Simulation summary

With HSE, we obtain for Ca2LaInS4 (P2/m) a computed bandgap energy of 0.4 eV. Calculations on Sr3C (Cmme, no. 67) (under 1.5 GPa pressure) with optB88-vdW yield a computed bandgap energy of 0.0 eV. With HSE, we obtain for R-phase NiTi (P-3, no. 147) (+0.5% strain applied along the [0001] axis) a computed bandgap energy of 0.0 eV. In experiments on unstrained NiTi (austenite, Pm-3m), the band gap is 0 eV (metallic, no gap). With HSE, we obtain for ordered Ba1.5Sr1.5Sn0.5Ge1.5Pb (C2, no. 5) a computed bandgap energy of 0.0 eV. Calculations on NaSrHfNbO6 (F-43m) with r²SCAN yield a computed bandgap energy of 3.0 eV. With HSE, we obtain for RbAlS2 (Ama2, no. 40) a computed bandgap energy of 4.2 eV. Calculations on NbRu2Al (P4/mmm, no. 123) with GGA-PBEsol yield a computed bandgap energy of 0.0 eV. Calculations on SrGeF6 (Fm-3m, no. 225) with r²SCAN-L yield a computed bandgap energy of 6.6 eV. With r²SCAN+SOC, we obtain for MnIrCoGe (F-43m, no. 216) a computed bandgap energy of 0.0 eV. With TPSSh, we obtain for ordered In0.4Al0.6As0.6Sb0.4 (Imm2, no. 44) a computed bandgap energy of 1.0 eV. With TPSS, we obtain for Sr4Si3O10 (I4/mmm) a computed bandgap energy of 3.7 eV. Calculations on GaAl4N2P3 (I-4m2) (+1% uniaxial strain along [001]) with LAK yield a computed bandgap energy of 0.5 eV. Calculations on Nb2W2CN2 (Imm2, no. 44) with HISS yield a computed bandgap energy of 0.0 eV. With HISS+SOC, we obtain for AgInS2 (R-3m, no. 166) a computed bandgap energy of 1.3 eV. As measured, AgInS2 (I-42d) has a band gap of 1.86 eV (300 K, polarized electroreflectance). With r²SCAN+rVV10, we obtain for Ta2MnS2Se4 (P3m1, no. 156) a computed bandgap energy of 0.0 eV. With LDA, we obtain for In2GeS (Pmn21, no. 31) (under 6 GPa pressure) a computed bandgap energy of 0.0 eV.